DFT results

1. BaIn(BF4)F2 (P1): r2SCAN+rVV10 average volume per atom 15.4 Å3/atom
2. OsO2 (P42/mnm): r2SCAN average volume per atom 10.6 Å3/atom; vs experiment: volume 10.75 Å³/atom (diffraction)